Crystal  Symmetry  Case  Theory  Remark  Result  measured
Mo3ReS5Se3  P3m1  -1.6% biaxial strain in the (0001) plane  PBE+D3(BJ)  -  density of states within about 0.4 eV of the Fermi level 0.255 states/eV per atom; spin polarisation near the Fermi level 13.47 %; largest spin moment on one atom 0.251 μB; energy relative to the unstrained cell 6.246 meV/atom; mean in-plane stress, positive in tension -3.287 GPa  -
TiGeO4  Cmmm  +0.5% biaxial strain in the (010) plane  rigid-ion Morse (force field)  -  energy relative to the unstrained cell 0.927 meV/atom; mean in-plane stress, positive in tension 2.966 GPa  -
L1₁-ordered PtCu  -  -  PET-MAD-S 1.6 (machine-learned potential)  -  volume 14 Å³ per atom  -
CdF2  P42/mnm  -  PBEsol+D3(BJ)  -  volume 15 Å³ per atom  CdF2 (Fm-3m): volume 13.03 Å³/atom (diffraction)
η2-AlCu  -  started as C2/m  MACE-MPA-0 (machine-learned potential)  -  volume 14 Å³ per atom  volume 14.03 Å³/atom (diffraction)
HfTaSe4  -  nanosheet, -1% uniaxial strain in its plane, at right angles to a shortest lattice vector  PBEsol  -  work function 4.9 eV  -
Sr2HfMnO6  P4/mmm  -1% uniaxial strain along [001]  PBE  not the ground state  largest spin moment on one atom 2.729 μB; energy relative to the unstrained cell 1.251 meV/atom; uniaxial stress, positive in tension -3.064 GPa  -
Sn3ZrS4Se4  P-3m1  -  r2SCAN+D3(BJ)  -  calculated band gap 1.0 eV  -